Measurements on Fe (Im-3m) find an ordered moment of 2.2 μB (bcc, for Fe, 0 K, neutron diffraction). GGA-PBE gives α-elemental iron a density of states within about 0.2 eV of the Fermi level of 0.964 states/eV per atom, a mean Fermi velocity of 3.949 10⁵ m/s, a spin polarisation near the Fermi level of 47.43 % and a largest spin moment on one atom of 2.226 μB. revPBE predicts that a two-dimensional crystal of ZrSnSe4 (lattice parameters set to TiSnSe4 values) has a density of states within about 0.2 eV of the Fermi level of 0.180 states/eV per atom. PW91 gives PtRuGeSi in No. 6 (lattice parameters set to PtNiGeSi values) a density of states within about 0.2 eV of the Fermi level of 0.569 states/eV per atom. GGA-PBEsol gives Pd2InSb in No. 51 (biaxially strained by +1% in the (010) plane) a density of states within about 0.2 eV of the Fermi level of 0.480 states/eV per atom. r2SCAN meta-GGA gives Sr2TiNbO6 in No. 123 a density of states within about 0.2 eV of the Fermi level of 0.192 states/eV per atom. GGA-PBE gives ordered Zr0.5Ti0.5N in No. 166 (under an applied pressure of 10 GPa) a density of states within about 0.2 eV of the Fermi level of 0.388 states/eV per atom. In experiments on La2Co2O3Se2 (I4/mmm), the ordered moment is 3.29 μB (for Co, neutron powder diffraction). rSCAN gives La2Co2O3Se2 in No. 139 (in the ferromagnetic phase) a density of states within about 0.2 eV of the Fermi level of 0.214 states/eV per atom, a spin polarisation near the Fermi level of -92.33 % and a largest spin moment on one atom of 2.471 μB. PW91 gives dhcp aluminium a density of states within about 0.2 eV of the Fermi level of 0.418 states/eV per atom. GGA-PBEsol gives CoNiSi4 in No. 123 (biaxially strained by -1% in the (001) plane) a density of states within about 0.2 eV of the Fermi level of 0.190 states/eV per atom, an energy relative to the unstrained cell of 1.485 meV/atom and a mean in-plane stress, positive in tension of -2.183 GPa. GGA-PBE gives Sr2HfSnS6 in P4/mmm (at 2.5 GPa) (remark: doubtful) a density of states within about 0.2 eV of the Fermi level of 0.213 states/eV per atom. GGA-PBEsol predicts that LiMg2 in P63/mmc (-2% uniaxial strain along [0001]) (remark: doubtful) has a density of states within about 0.2 eV of the Fermi level of 0.384 states/eV per atom. LDA+U predicts that Sc2CuO3S in No. 187 has a density of states within about 0.2 eV of the Fermi level of 0.272 states/eV per atom. r2SCAN meta-GGA gives Rh (metallic rhodium) a density of states within about 0.2 eV of the Fermi level of 1.278 states/eV per atom and a mean Fermi velocity of 6.244 10⁵ m/s. GGA-PBE gives HfVN2 in No. 123 a density of states within about 0.2 eV of the Fermi level of 0.686 states/eV per atom and a mean Fermi velocity of 3.940 10⁵ m/s. GGA-PBE predicts that Ga2NAs in No. 160 has a density of states within about 0.2 eV of the Fermi level of 0.126 states/eV per atom. revPBE predicts that a sheet of Fe2SeTe (remark: doubtful) has a density of states within about 0.2 eV of the Fermi level of 0.371 states/eV per atom and a spin polarisation near the Fermi level of -30.21 %. PW91 gives ZrMoS4 in No. 187 (-0.8% axial strain in the [0001] direction) (remark: doubtful) a density of states within about 0.2 eV of the Fermi level of 0.172 states/eV per atom. r2SCAN meta-GGA predicts that GaVGe2 in No. 160 (lattice parameters set to InVGe2 values) has a density of states within about 0.2 eV of the Fermi level of 0.482 states/eV per atom and a mean Fermi velocity of 4.411 10⁵ m/s. PBE+SOC gives ordered TaAs0.5P0.5 in No. 44 (biaxially strained by -3% in the (001) plane) a density of states within about 0.2 eV of the Fermi level of 0.117 states/eV per atom. LAK predicts that Ru4Pt in No. 164 (-3% (0001) biaxial strain, out-of-plane dimension fixed) has a density of states within about 0.2 eV of the Fermi level of 0.798 states/eV per atom. LAK gives SnGe in Imm2 a density of states within about 0.2 eV of the Fermi level of 0.032 states/eV per atom. GGA-PBE predicts that Ti4Fe2O in No. 12 (remark: doubtful) has a density of states within about 0.2 eV of the Fermi level of 0.928 states/eV per atom. r2SCAN+rVV10 gives MgPdF4 in No. 65 (biaxially strained by +2% in the (010) plane) a density of states within about 0.2 eV of the Fermi level of 0.892 states/eV per atom. GGA-PBEsol predicts that CuZnSe2 in No. 26 (lattice parameters set to CuZnS2 values) has a density of states within about 0.2 eV of the Fermi level of 0.457 states/eV per atom. DFT-LDA gives WReSe4 in No. 187 (under an applied pressure of 0.5 GPa) a density of states within about 0.2 eV of the Fermi level of 0.591 states/eV per atom and a largest spin moment on one atom of 0.000 μB. GGA-PBEsol predicts that ordered Ga0.25Al0.75Se in No. 121 has a density of states within about 0.2 eV of the Fermi level of 0.090 states/eV per atom. r2SCAN+rVV10 predicts that Au3Hg2 in No. 12 has a density of states within about 0.2 eV of the Fermi level of 0.260 states/eV per atom. GGA-PBE predicts that PtPd2Ni3Si3 in No. 38 (+1.6% (010) biaxial strain, out-of-plane dimension fixed) has a density of states within about 0.2 eV of the Fermi level of 0.266 states/eV per atom, an energy relative to the unstrained cell of 7.849 meV/atom and a mean in-plane stress, positive in tension of 5.986 GPa. LDA (VWN) gives Fe3PtNi2 in P4/mmm a density of states within about 0.2 eV of the Fermi level of 0.739 states/eV per atom, a spin polarisation near the Fermi level of -51.25 % and a largest spin moment on one atom of 2.673 μB. rev-vdW-DF2 gives ZnPbS2 in No. 99 (remark: doubtful) a density of states within about 0.2 eV of the Fermi level of 0.153 states/eV per atom. GGA-PBE gives Cd5Sn in No. 155 (remark: doubtful: the k-mesh, or the interpolation on it, may be too coarse) a density of states within about 0.2 eV of the Fermi level of 0.432 states/eV per atom. In experiments on unstrained BaMnGe (P4/nmm), the ordered moment is 3.7 μB (for Mn, by neutron diffraction). vdW-DF-cx gives BaMnGe in P4/nmm (-2.4% biaxial strain in the (001) plane, other dimensions held) a density of states within about 0.2 eV of the Fermi level of 0.554 states/eV per atom and a largest spin moment on one atom of 3.509 μB.